First-principles data

| compound | space group | system | functional | remark | result | experimental value |
|---|---|---|---|---|---|---|
| B2 MgSc | Pm-3m | Pb substituting for Mg, 1 in 16 | r²SCAN+SOC | doubtful: it includes the strain energy of another functional's geometry | substitution energy -1.32 eV | - |
| ordered Sc<sub>0.8</sub>Al<sub>0.2</sub>N | C2/m, No. 12 | - | PBE | - | volume 10.9 Å³ per atom | - |
| rutile tin dioxide(100) slab | P4<sub>2</sub>/mnm, No. 136 | 9.5 Å film | HSEsol | - | theoretical smallest direct gap 3.172 eV | bulk SnO2 (rutile, P42/mnm): band gap 3.62 eV (298 K) |
| Zr<sub>3</sub>CN<sub>2</sub> | P-3m1, No. 164 | neutral V<sub>N</sub>, 24-atom cell | PBEsol | - | mean outward shift of the defect site's first shell of neighbours 0.056 Å; largest shift of a host atom 0.061 Å | - |
| Ga<sub>2</sub>NAs(11-20) slab | P3m1, No. 156 | 5.4 Å film | PBEsol | - | surface energy 0.41 J/m² | - |
| wurtzite zinc oxide | - | - | PBE | - | volume 12.3 Å³ per atom | volume 11.90 Å³/atom (293 K, diffraction) |
| Mo4SSe7 | Cm | sheet, 1 layer | PBEsol | - | mean electron effective mass 0.51 electron masses | - |
| 1T-hafnium disulfide | P-3m1, No. 164 | nanosheet, 5 layers | PBE+D3(BJ) | - | electron affinity 5.25 eV | - |
| Pd<sub>3</sub>PtGe<sub>4</sub> | Cmc2<sub>1</sub>, No. 36 | - | r²SCAN | - | volume 16.2 Å³ per atom | - |
| ordered InAs<sub>0.5</sub>Sb<sub>0.5</sub>(11-20) slab | P3m1, No. 156 | 4.5 Å film | HSEsol | - | electron affinity 3.46 eV | - |
| Au<sub>2</sub>Sc(001) slab | I4/mmm, No. 139 | 13.2 Å film | PBE | - | surface energy 1.39 J/m² | - |
| ordered Ge<sub>0.5</sub>Si<sub>0.5</sub>O<sub>2</sub>(110) slab | I4<sub>1</sub>md, No. 109 | 4.3 Å film | r²SCAN+rVV10 | - | ionization potential 9.08 eV | - |